Computed values

At the r²SCAN level, monoclinic SrZnSn$_5$ [Cc, monoclinic] shows a cell volume per atom of 32 Å3/atom. According to r²SCAN, triclinic SrCuAsF$_7$ [P$\bar{1}$, triclinic] has a cell volume per atom of 14 Å3/atom. At the r²SCAN level, orthorhombic Li$_6$Fe$_5$CoAs$_6$ [C222, orthorhombic] shows a cell volume per atom of 16 Å3/atom. According to r²SCAN, tetragonal Cr$_2$Pd$_2$Pt [I4/mmm, tetragonal] has a cell volume per atom of 14 Å3/atom. At the r²SCAN level, hexagonal FePtGa [P6$_3$/mmc, hexagonal] shows a cell volume per atom of 14 Å3/atom. According to r²SCAN, cubic Hf$_{12}$Re$_3$Ir$_{49}$ [Fm$\bar{3}$m, cubic] has a cell volume per atom of 15 Å3/atom. According to r²SCAN, monoclinic Zr$_6$Si [P2$_1$/m, monoclinic] has a cell volume per atom of 22 Å3/atom. At the r²SCAN level, Mn2Si [P4/nmm] shows a cell volume per atom of 14 Å3/atom. At the r²SCAN level, hexagonal Ni$_{11}$Ir [P$\bar{6}$2m, hexagonal] shows a cell volume per atom of 11 Å3/atom. At the r²SCAN level, tetragonal Be$_2$SnSiAs$_4$ [I$\bar{4}$, tetragonal] shows a cell volume per atom of 21 Å3/atom. According to r²SCAN, orthorhombic YNi$_2$ [Cmcm, orthorhombic] has a cell volume per atom of 16 Å3/atom. In experiments on YNi2 (Fd-3m), the volume is 15.26 Å³/atom (diffraction). According to r²SCAN, orthorhombic Zr$_3$Mo$_2$Co$_2$Si$_2$ [Amm2, orthorhombic] has a cell volume per atom of 16 Å3/atom.